First-principles data

In<sub>2</sub>O<sub>5</sub>Si (space group C2/c, No. 15) was studied in G₀W₀@r2SCAN (with r2SCAN's spin-orbit coupling added), where its minimum vertical band gap from one-shot GW with spin-orbit coupling equals 4.14 eV and its theoretical G0W0+SOC direct–fundamental gap difference equals 0.03 eV.
AlCuS<sub>4</sub>Zn<sub>2</sub> (space group I-42m, No. 121) was studied in r2SCANh, where its theoretical electronic band gap equals 2.96 eV.
Within Boltzmann equation in the hybrid HSE06, BaSi4O9 (space group P-6c2) is found to have a coherence fraction κ<sub>C</sub>/κ<sub>L</sub> at room temperature (HSE06, BTE) of 12.09 % and a mode-averaged phonon linewidth normalized by frequency at room temperature with the HSE06 hybrid functional of 1.4 %.
Within DFT (r2SCAN), Fe<sub>7</sub>Ni<sub>2</sub> (space group Fmmm, No. 69) is found to have an E<sub>f</sub> of -0.04 eV/atom.
Within r2SCAN with the coupling to phonons, N<sub>8</sub>Sc<sub>3</sub>Ti<sub>5</sub> (space group R-3m, No. 166) is found to have an electronic specific heat coefficient γ calculated with r2SCAN of 20.52 mJ/(mol K²).
Within DFT (r2SCAN), the (11-20) surface plane of KSr<sub>6</sub> (space group R-3, No. 148) is found to have an E<sub>surf</sub> of 0.27 J m⁻².
AuGeTe (space group Pmn21) was studied in optB86b-vdW, where its exfoliation energy equals 26.0 meV/Å^2.
chalcopyrite AgAlSe<sub>2</sub> (space group I-42d, No. 122) was studied in HSEsol, where its ε<sub>∞</sub> equals 5.98, its wavenumber of the lowest optical phonon at the Γ point equals 31 cm-1 and its ω<sub>max</sub>(Γ) with LO–TO splitting equals 398 cm-1.
Within vdW-DF-cx, Cu<sub>2</sub>In<sub>2</sub>MgS<sub>5</sub> (space group Cm, No. 8) is found to have a net magnetic moment μ of 0.00 μB per atom.
CdCu<sub>2</sub>S<sub>3</sub>SeSi (space group Cm, No. 8) was studied in DFT (r2SCAN), where its r2SCAN phonon thermal conductivity in the a direction at room temperature from Boltzmann transport theory equals 4.50 W/m·K, its BTE-calculated b-direction phonon thermal conductivity κ<sub>ph</sub> at room temperature in r2SCAN equals 4.33 W/m·K, its lattice thermal conductivity along [001] at room temperature obtained by solving the BTE with r2SCAN force constants equals 3.65 W/m·K, its thermal-conductivity-weighted median phonon mean free path at room temperature from r2SCAN BTE calculations equals 147.3 nm, its isotope-pure κ<sub>ph</sub> at room temperature, averaged over directions (BTE, r2SCAN) equals 3.98 W/m·K and its fractional four-phonon contribution to the inverse lifetime of heat-carrying phonons at room temperature from Boltzmann transport theory at the r2SCAN level equals 14.8 %.
Y2Ge2O7 (space group P43212) was studied in hybrid DFT (HSE06), where its theoretical electronic band gap equals 5.82 eV.
Ag2MgSiTe4 (space group I-42m, tetragonal) was studied in hybrid DFT (HSE06), where its a-axis lattice thermal conductivity at room temperature (BTE, HSE06) equals 1.52 W/m·K, its κ<sub>lat</sub> along the b axis at room temperature from the phonon Boltzmann equation in HSE06 equals 1.52 W/m·K, its HSE06 lattice thermal conductivity κ<sub>lat</sub> in the c direction at room temperature from the phonon Boltzmann equation equals 1.17 W/m·K, its cutoff MFP giving half of the total lattice thermal conductivity at room temperature by the BTE with the HSE06 hybrid functional equals 44.1 nm, its isotopically pure mean κ<sub>L</sub> at room temperature (HSE06, BTE) equals 1.43 W/m·K and its fraction of the scattering of heat-carrying phonons arising from four-phonon (4ph) processes in an HSE06 Boltzmann transport calculation at room temperature equals 24.0 %.
Ca<sub>2</sub>FeH<sub>6</sub> (space group Fm-3m, No. 225) (temperature: 300) was studied in Boltzmann equation in PET-MAD, on a structure that the potential relaxed and DFT didn't, where its fractional contribution of the wave-like channel to κ<sub>ph</sub> at room temperature from the BTE using a machine-learning potential (MLP) equals 1.05 %, its relative contribution of four-phonon processes to the scattering of heat-carrying modes at room temperature, from the Boltzmann transport equation with a machine-learned potential equals 13.8 %, its cutoff MFP giving half of the total lattice thermal conductivity at room temperature by the BTE with a machine-learned force field equals 62.7 nm, its MLIP lattice thermal conductivity in the a direction at room temperature from the phonon BTE equals 28.60 W/m·K, its κ<sub>L</sub> along b at room temperature (BTE, MLIP) equals 28.60 W/m·K and its κ<sub>L</sub> along c at room temperature (MLIP-BTE) equals 28.60 W/m·K.
Within Boltzmann equation in r2SCAN, InO<sub>2</sub>Rb (space group R-3m, No. 166) is found to have a relative coherence contribution to the lattice thermal conductivity at room temperature (BTE, r2SCAN) of 2.09 %, a ratio of κ<sub>L</sub> in the most conductive direction to that in the least conductive at room temperature (Boltzmann transport, r²SCAN) of 1.60, a lowest directional κ<sub>L</sub> at room temperature (r2SCAN) of 5.77 W/m·K, a ⟨Γ/ω⟩ (phonon BTE, r2SCAN, 300 K) of 2.19 % and a directionally averaged lattice thermal conductivity κ<sub>L</sub> at room temperature from the r2SCAN phonon BTE of 8.09 W/m·K.
In2SbAs (space group I-42d) was studied in Boltzmann equation in r2SCAN+rVV10, where its relative coherence contribution to the lattice thermal conductivity at room temperature (BTE, r2SCAN) equals 1.22 % and its ⟨Γ/ω⟩ (phonon BTE, r2SCAN, 300 K) equals 1.24 %.
Ba<sub>2</sub>InTe<sub>5</sub>Y (space group Cmc2<sub>1</sub>, No. 36) was studied in DD-RSH-CAM with spin-orbit coupling, where its theoretical DD-RSH-CAM minimum direct gap minus fundamental gap equals 0.00 eV.
NaSc2S3 (space group P63/mmc) was studied in linear response in r2SCAN, where its electron-phonon mass enhancement parameter λ equals 0.37.
ordered AlSb<sub>0.5</sub>As<sub>0.5</sub> (space group I-42d, No. 122) was studied in r2SCAN+rVV10 with independent particles and HSE06's gap, where absorption reaches 1 per μm (remark: 0.81 eV above the gap), where its photon energy at which the absorption coefficient reaches 1 μm⁻¹ equals 2.64 eV.
Within DFT (r2SCAN), CaNi<sub>8</sub>Sc<sub>3</sub> (space group R3m, No. 160) is found to have a width of the photon-energy interval showing hyperbolic behaviour of 0.00 eV, a C* value in CIELAB colour space of 7, a L* of 83, an a* (+ red, − green) of -1, a b* (yellowness/blueness) of 7 and a smallest principal value of ħω_p of 3.08 eV.
ordered MgTe<sub>0.8</sub>S<sub>0.2</sub> (space group I-4m2, No. 119) was studied in DFT (r2SCAN), where its ion-clamped dielectric constant (r²SCAN) equals 4.83.
Within r2SCANh, Mg6SiO8 (space group Fm-3m) is found to have an ε<sub>∞</sub> of 2.81, a wavenumber of the lowest optical phonon at the Γ point of 224 cm-1 and an ω<sub>max</sub>(Γ) with LO–TO splitting of 819 cm-1.
Within Boltzmann equation in the hybrid HSE06, Ag<sub>2</sub>O<sub>4</sub>SiZn (space group Pc, No. 7) is found to have a coherence fraction κ<sub>C</sub>/κ<sub>L</sub> at room temperature (HSE06, BTE) of 28.92 %, a lattice thermal conductivity anisotropy ratio κ<sub>max</sub>/κ<sub>min</sub> at room temperature (BTE, HSE06) of 1.20, a lowest directional lattice thermal conductivity at room temperature from the Boltzmann transport equation with HSE06 of 0.88 W/m·K, a mode-averaged phonon linewidth normalized by frequency at room temperature with the HSE06 hybrid functional of 7.0 % and an average lattice thermal conductivity at room temperature from the Boltzmann transport equation (HSE06) of 0.98 W/m·K.
Within hybrid DFT (HSE06), MgO<sub>3</sub>Zr (space group R3c, No. 161) is found to have a theoretical smallest direct gap of 6.53 eV, a crystallographic density D<sub>x</sub> of 4.75 g/cm³ and an energy above the convex hull of competing phases of 42 meV per atom.
Within DFT (r2SCAN), BaGeNi (space group Pnma, No. 62) is found to have a relative width of the superconducting gap distribution on the Fermi surface in r2SCAN, with any spin-orbit coupling correction of 99 %, an intrinsic London penetration depth from r²SCAN, with any correction for spin-orbit coupling of 131 nm, a ξ<sub>0</sub> (clean limit, r2SCAN + any SOC correction) of 184 nm, a λ⟨ω²⟩ (r2SCAN, with any SOC correction) of 105 meV² and an ω<sub>log</sub> (r2SCAN, with any SOC correction) of 11.1 meV.
Ag<sub>12</sub>Al<sub>5</sub>Sr<sub>2</sub> (space group R-3m, No. 166) was studied in DFT (r2SCAN), where its crystallographic density D<sub>x</sub> equals 7.30 g/cm³, its energy above the convex hull of competing phases equals 18 meV per atom, its E<sub>coh</sub> equals 3.13 eV/atom and its DOS at E<sub>F</sub> equals 0.28 per eV per atom.
O<sub>5</sub>Sc<sub>2</sub>Zn<sub>2</sub> (space group R3m, No. 160) was studied in Boltzmann equation in r2SCAN, where its relative coherence contribution to the lattice thermal conductivity at room temperature (BTE, r2SCAN) equals 3.43 %, its ratio of κ<sub>L</sub> in the most conductive direction to that in the least conductive at room temperature (Boltzmann transport, r²SCAN) equals 1.45, its lowest directional κ<sub>L</sub> at room temperature (r2SCAN) equals 8.10 W/m·K, its ⟨Γ/ω⟩ (phonon BTE, r2SCAN, 300 K) equals 2.60 % and its directionally averaged lattice thermal conductivity κ<sub>L</sub> at room temperature from the r2SCAN phonon BTE equals 10.57 W/m·K.
Experiment gives CaO3Pt (Cmcm) a volume of 11.40 Å³/atom (diffraction). Within PBE0, post-perovskite CaO<sub>3</sub>Pt is found to have a volume of 11.3 Å^3/atom.
Within hybrid DFT (HSE06), K2CeCu2S4 (space group C2/m, monoclinic) is found to have a theoretical electronic band gap of 1.43 eV.
Within DFT (r2SCAN), MnPdO4 (space group P21/c) is found to have a wavenumber of the lowest optical phonon at the Γ point of 177 cm-1.
As measured, BaCO3 (Pnma) has a thermal conductivity of 2.3 W/(m K) (polycrystal, 99% dense, 308 K, steady state). Within hybrid DFT (HSE06), orthorhombic BaCO<sub>3</sub> (space group Pnma, No. 62) (temperature: 300) is found to have a HSE06 lattice thermal conductivity κ<sub>lat</sub> in the c direction at room temperature from the phonon Boltzmann equation of 2.10 W/m·K.
AgTaWO6 (space group Ima2) was studied in hybrid DFT (HSE06), where its theoretical smallest direct gap equals 4.22 eV and its theoretical SOC-corrected band gap equals 3.81 eV.
Within TASK, ordered Mg<sub>0.75</sub>Hg<sub>0.25</sub>O (space group Pmn2<sub>1</sub>, No. 31) is found to have a theoretical TASK band gap indirectness (E<sub>dir</sub> − E<sub>g</sub>) of 0.06 eV.